crystal; space group; case; functional; result; experiment
trigonal CoScBaO6; P312, No. 149; -; PBEsol; "density of states within about 0.2 eV of the Fermi level 0.581 states/eV per atom; spin polarisation near the Fermi level -99.76 %; largest spin moment on one atom 1.538 μB"; -
triclinic Sn3Zn3TaZr2Mg3; P-1, No. 2; P-1 ordering, 67% unlike pairs; HSE06; theoretical band gap 0.00 eV; -
SrLaZn2Si2; P-3m1; +2.25% biaxial strain in the (0001) plane; SG4; "density of states within about 0.2 eV of the Fermi level 0.427 states/eV per atom; energy relative to the unstrained cell 9.950 meV/atom; mean in-plane stress, positive in tension 3.128 GPa"; -
rhombohedral GaAlZnPtSc4; R3m, No. 160; -; r2SCAN; density of states within about 0.2 eV of the Fermi level 0.473 states/eV per atom; -
rhombohedral tin diselenide; R-3m, No. 166; -; HSE06+D3; "elastic constant C44 3.49 GPa; Poisson's ratio (Hill average) 0.256"; -
tetragonal Al4Ir5Hf; P4/mmm, No. 123; -; r2SCAN; density of states within about 0.2 eV of the Fermi level 0.185 states/eV per atom; -
tetragonal SnCuPd2; P4/mmm, No. 123; using the Pd2AgSn cell parameters; r2SCAN; lowest optical phonon at the zone centre (negative if imaginary) 48.97 cm⁻¹; -
rhombohedral LuYO3; R-3c, No. 167; -; r2SCAN; "lattice constant a 5.835 Å; lattice constant c 14.26 Å; density 7.388 g/cm³; mean distance to the nearest neighbour 2.167 Å"; -
tetragonal PbLa3N2; I4/mmm, No. 139; -; PBEsol; formation energy -1.13 eV per atom; -
rhombohedral Zn4NaAs3; R-3m, No. 166; -0.8% uniaxial strain parallel to [11-20]; PET-OMat-S (machine-learned potential); volume 21.1 Å³ per atom; unstrained Zn4NaAs3 (R-3m): volume 20.61 Å³/atom (200 K, diffraction)
trigonal Zn2NiSc3; P-3m1, No. 164; pressure: 3 GPa; PET-MAD-S 1.6 (machine-learned potential); volume 16.9 Å³ per atom; -
orthorhombic Al2YLaO6; Imm2, No. 44; -; r2SCAN; theoretical band gap 4.67 eV; -